Computed values

When GaBNP [Pmc21, orthorhombic] (ε_[100] = -3.6%, uniaxial) is calculated with DFT (r2SCAN), the a-axis lattice constant is 3.115 angstrom, the cell length b is 5.727 angstrom, the lattice constant c is 5.170 angstrom, the density ρ is 4.519 g/cm3, the mean nearest-neighbour (NN) spacing is 1.786 angstrom and the minimum first-shell distance around B is 1.606 angstrom.

When strontium metavanadate [C2/m, monoclinic] is calculated with DFT (r2SCAN), the a-axis lattice constant is 9.292 angstrom, the cell length b is 3.634 angstrom, the lattice constant c is 7.394 angstrom, the density ρ is 4.026 g/cm3, the mean nearest-neighbour (NN) spacing is 1.802 angstrom and the lattice parameter β (conventional cell) is 109.4 °.

In the lab, GeO2 (phase not stated) shows a density of 4.228 g/cm³ (298 K). We ran DFT (r2SCAN) on germania [C2, monoclinic] and found that its a-axis lattice constant is 5.175 angstrom, its cell length b is 8.783 angstrom, its lattice constant c is 8.564 angstrom, its density ρ is 3.577 g/cm3, its mean nearest-neighbour (NN) spacing is 1.741 angstrom and its lattice parameter β (conventional cell) is 93.31 °.

We ran DFT (r2SCAN) on Al3BP3As [Pmm2, orthorhombic] and found that its a-axis lattice constant is 3.709 angstrom, its cell length b is 3.719 angstrom, its lattice constant c is 21.76 angstrom, its density ρ is 2.872 g/cm3 and its mean nearest-neighbour (NN) spacing is 2.274 angstrom.

When CrF3 (R-3c) is measured, a = 4.98, c = 13.22 Å (trigonal) and the density is 3.8 g/cm³ (rhombohedral). When chromium(III) fluoride [R-3c, rhombohedral] is calculated with hybrid DFT (HSE06), the a-axis lattice constant is 5.071 angstrom, the lattice constant c is 13.21 angstrom, the density ρ is 3.692 g/cm3, the mean nearest-neighbour (NN) spacing is 1.908 angstrom and the average nearest-neighbor distance around Cr (CN = 6) is 1.908 angstrom.

When unstrained ZrN (Fm-3m) is measured, a = 4.575 Å. When unstrained ZrN (cubic, Fm-3m) is measured, the density is 7.3 g/cm³ (293 K). When rock-salt zirconium nitride [Fm-3m, cubic] ((111) biaxial strain, ε = -1.6%) is calculated with DFT (r2SCAN), the a-axis lattice constant is 4.560 angstrom, the density ρ is 7.377 g/cm3, the mean nearest-neighbour (NN) spacing is 2.280 angstrom, the minimum first-shell distance around Zr is 2.280 angstrom, the longest Zr–neighbour distance in the first coordination sphere is 2.280 angstrom and the strain perpendicular to the (111) plane is 1.437 %.

When ordered Ga0.875Al0.125S [P3m1, trigonal] (ε_[11-20] = -1%, uniaxial) is calculated with r²SCAN+D3(BJ), the a-axis lattice constant is 3.574 angstrom, the lattice constant c is 31.19 angstrom, the density ρ is 3.738 g/cm3, the mean nearest-neighbour (NN) spacing is 2.317 angstrom, the minimum first-shell distance around S is 2.300 angstrom and the longest S–neighbour distance in the first coordination sphere is 2.331 angstrom.

When unstrained In2Te (phase not stated) is measured, the density is 6.47 g/cm³. We ran DFT (r2SCAN) on In2Te [Cmcm] (+2% biaxial strain in the (100) plane) and found that its a-axis lattice constant is 4.345 angstrom, its cell length b is 13.40 angstrom, its lattice constant c is 6.502 angstrom, its density ρ is 6.265 g/cm3, its mean nearest-neighbour (NN) spacing is 3.075 angstrom and its minimum first-shell distance around Te is 3.057 angstrom.

When MgY3Si2 [P4/mmm] is calculated with DFT (r2SCAN), the a-axis lattice constant is 3.707 angstrom, the lattice constant c is 10.30 angstrom, the density ρ is 4.071 g/cm3, the mean nearest-neighbour (NN) spacing is 3.077 angstrom and the average nearest-neighbor distance around Si (CN = 8) is 3.083 angstrom.

When KRhSe2 [R3m] is calculated with hybrid DFT (HSE06), the a-axis lattice constant is 3.820 angstrom, the lattice constant c is 21.72 angstrom, the density ρ is 5.444 g/cm3, the mean nearest-neighbour (NN) spacing is 2.697 angstrom, the minimum first-shell distance around Se is 2.516 angstrom and the longest Se–neighbour distance in the first coordination sphere is 2.519 angstrom.

When TiTa2Cr [P4/mmm] is calculated with DFT (r2SCAN), the a-axis lattice constant is 3.109 angstrom, the lattice constant c is 6.665 angstrom, the density ρ is 11.90 g/cm3 and the mean nearest-neighbour (NN) spacing is 2.711 angstrom.

When Ru2Co2Ni [P2/m] is calculated with DFT (r2SCAN), the a-axis lattice constant is 4.517 angstrom, the cell length b is 2.605 angstrom, the lattice constant c is 10.41 angstrom, the density ρ is 10.37 g/cm3, the mean nearest-neighbour (NN) spacing is 2.511 angstrom and the lattice parameter β (conventional cell) is 98.08 °.

We ran DFT (r2SCAN) on La6Pb3O2 [I4/mmm] and found that its a-axis lattice constant is 4.938 angstrom, its lattice constant c is 26.81 angstrom, its density ρ is 7.554 g/cm3 and its mean nearest-neighbour (NN) spacing is 2.733 angstrom.

We ran r²SCAN+D3(BJ) on the hafnium zirconium titanium sulfide HfZrTi2S8 [P3m1, trigonal] (ε_[11-20] = -2%, uniaxial) and found that its a-axis lattice constant is 3.531 angstrom, its lattice constant c is 23.14 angstrom, its density ρ is 4.185 g/cm3, its mean nearest-neighbour (NN) spacing is 2.475 angstrom, its minimum first-shell distance around S is 2.433 angstrom and its longest S–neighbour distance in the first coordination sphere is 2.539 angstrom.

We ran DFT (r2SCAN) on the Y-Cu-Sn compound Y2Cu2Sn [P2/m, monoclinic] and found that its a-axis lattice constant is 4.279 angstrom, its cell length b is 3.641 angstrom, its lattice constant c is 7.141 angstrom, its density ρ is 6.628 g/cm3, its mean nearest-neighbour (NN) spacing is 2.714 angstrom and its average nearest-neighbor distance around Cu (CN = 9) is 2.829 angstrom.

When the Nb-Co compound NbCo5 [Cmmm, orthorhombic] is calculated with DFT (r2SCAN), the a-axis lattice constant is 3.564 angstrom, the cell length b is 11.02 angstrom, the lattice constant c is 3.575 angstrom, the density ρ is 9.166 g/cm3, the mean nearest-neighbour (NN) spacing is 2.459 angstrom and the average nearest-neighbor distance around Nb (CN = 12) is 2.595 angstrom.

In the lab, Cd2V2O7 (C2/m) shows a = 7.088, b = 9.091, c = 4.963 Å (on the paper's own axes). When thortveitite-type cadmium pyrovanadate is calculated with DFT (r2SCAN), the a-axis lattice constant is 7.058 angstrom, the cell length b is 9.063 angstrom, the lattice constant c is 5.006 angstrom, the density ρ is 4.668 g/cm3, the mean nearest-neighbour (NN) spacing is 1.808 angstrom and the lattice parameter β (conventional cell) is 102.9 °.

Measurements on InSe (phase not stated) find a density of 5.55 g/cm³. We ran DFT (r2SCAN) on rock-salt indium monoselenide and found that its a-axis lattice constant is 5.863 angstrom, its density ρ is 6.387 g/cm3 and its mean nearest-neighbour (NN) spacing is 2.932 angstrom.

When InFeB2O6 [R-3] (+2% uniaxial strain along [11-20]) is calculated with hybrid DFT (HSE06) (remark: not the ground state), the a-axis lattice constant is 4.731 angstrom, the lattice constant c is 14.94 angstrom, the density ρ is 4.897 g/cm3, the mean nearest-neighbour (NN) spacing is 1.520 angstrom, the minimum first-shell distance around B is 1.374 angstrom and the longest B–neighbour distance in the first coordination sphere is 1.379 angstrom.

When Mg3SSe2 [Immm, orthorhombic] is calculated with DFT (r2SCAN), the a-axis lattice constant is 3.803 angstrom, the cell length b is 5.389 angstrom, the lattice constant c is 11.43 angstrom, the density ρ is 3.728 g/cm3 and the mean nearest-neighbour (NN) spacing is 2.660 angstrom.

We ran DFT (r2SCAN) on ordered Sn0.25Ge0.125Si0.625 [P3m1, trigonal] ((0001) biaxial strain, ε = +1.6%) and found that its a-axis lattice constant is 4.116 angstrom, its lattice constant c is 13.37 angstrom, its density ρ is 3.812 g/cm3, its mean nearest-neighbour (NN) spacing is 2.469 angstrom, its minimum first-shell distance around Ge is 2.420 angstrom and its longest Ge–neighbour distance in the first coordination sphere is 2.496 angstrom.

We ran DFT (r2SCAN) on GaB4P4Sb [I-4] and found that its a-axis lattice constant is 7.651 angstrom, its lattice constant c is 4.878 angstrom, its density ρ is 4.171 g/cm3, its mean nearest-neighbour (NN) spacing is 2.047 angstrom and its average nearest-neighbor distance around P (CN = 3) is 1.990 angstrom.

When unstrained BaTiO3 (R3m) is measured, a = 5.657, c = 6.957 Å (diffraction). When unstrained BaTiO3 (phase not stated) is measured, the density is 6.02 g/cm³ (with 0.45 wt% Fe2O3). When rhombohedral BTO ((0001) biaxial strain, ε = +0.8%) is calculated with DFT (r2SCAN), the a-axis lattice constant is 5.726 angstrom, the lattice constant c is 6.980 angstrom, the density ρ is 5.863 g/cm3, the mean nearest-neighbour (NN) spacing is 2.051 angstrom, the minimum first-shell distance around Ba is 2.779 angstrom and the longest Ba–neighbour distance in the first coordination sphere is 2.933 angstrom.

We ran DFT (r2SCAN) on InAl3P2As2 [R3m, rhombohedral] ((0001) biaxial strain, ε = -1%) and found that its a-axis lattice constant is 3.979 angstrom, its lattice constant c is 39.59 angstrom, its density ρ is 3.740 g/cm3, its mean nearest-neighbour (NN) spacing is 2.407 angstrom, its minimum first-shell distance around P is 2.353 angstrom and its longest P–neighbour distance in the first coordination sphere is 2.495 angstrom.

When discandium carbide [P-3m1, trigonal] ((0001) biaxial strain, ε = -0.5%) is calculated with DFT (r2SCAN), the a-axis lattice constant is 3.306 angstrom, the lattice constant c is 5.666 angstrom, the density ρ is 3.156 g/cm3, the mean nearest-neighbour (NN) spacing is 2.273 angstrom, the minimum first-shell distance around C is 2.273 angstrom and the longest C–neighbour distance in the first coordination sphere is 2.273 angstrom.

When SnO (cubic or tetragonal) at ambient pressure is measured, the density is 6.446 g/cm³. When SnO [Pca21] (at 4 GPa) is calculated with r²SCAN+rVV10 (remark: doubtful: the cell's symmetry or starting geometry may have kept it from a lower structure), the a-axis lattice constant is 5.294 angstrom, the cell length b is 5.544 angstrom, the lattice constant c is 4.369 angstrom, the density ρ is 6.978 g/cm3, the mean nearest-neighbour (NN) spacing is 2.120 angstrom and the minimum first-shell distance around Sn is 2.120 angstrom.

When InAl4P3As2 [R3m, rhombohedral] (at 3 gigapascals) is calculated with DFT (r2SCAN), the a-axis lattice constant is 3.943 angstrom, the lattice constant c is 48.33 angstrom, the density ρ is 3.564 g/cm3, the mean nearest-neighbour (NN) spacing is 2.376 angstrom, the minimum first-shell distance around In is 2.472 angstrom and the longest In–neighbour distance in the first coordination sphere is 2.595 angstrom.

As measured, IBr (Cmc21) at ambient pressure has a density of 4.4157 g/cm³ (273 K). We ran rVV10 on iodine monobromide [P21/c, monoclinic] (at 2 gigapascals) and found that its a-axis lattice constant is 11.73 angstrom, its cell length b is 4.106 angstrom, its lattice constant c is 12.76 angstrom, its density ρ is 5.204 g/cm3, its mean nearest-neighbour (NN) spacing is 2.697 angstrom and its minimum first-shell distance around I is 2.626 angstrom.

When the Ti-Nb-Sn compound TiNb2Sn [P42/mmc, tetragonal] is calculated with DFT (r2SCAN), the a-axis lattice constant is 5.246 angstrom, the lattice constant c is 5.353 angstrom, the density ρ is 7.944 g/cm3 and the mean nearest-neighbour (NN) spacing is 2.682 angstrom.

When the yttrium scandium oxide YScO4 [Cm, monoclinic] ((010) biaxial strain, ε = +1%) is calculated with DFT (r2SCAN), the a-axis lattice constant is 6.754 angstrom, the cell length b is 3.519 angstrom, the lattice constant c is 6.004 angstrom, the density ρ is 4.631 g/cm3, the mean nearest-neighbour (NN) spacing is 1.930 angstrom and the minimum first-shell distance around Y is 2.214 angstrom.

We ran DFT (PBEsol) on Cs2Bi2O5 [P1] (-2.25% uniaxial strain along [100]) and found that its a-axis lattice constant is 5.758 angstrom, its cell length b is 6.713 angstrom, its lattice constant c is 6.968 angstrom, its density ρ is 6.066 g/cm3, its mean nearest-neighbour (NN) spacing is 2.274 angstrom and its minimum first-shell distance around Cs is 2.879 angstrom.

We ran r²SCAN+rVV10 on PdGeSe4 [P2/m, monoclinic] and found that its a-axis lattice constant is 6.262 angstrom, its cell length b is 3.628 angstrom, its lattice constant c is 6.297 angstrom, its density ρ is 6.069 g/cm3, its mean nearest-neighbour (NN) spacing is 2.508 angstrom and its lattice parameter β (conventional cell) is 108.8 °.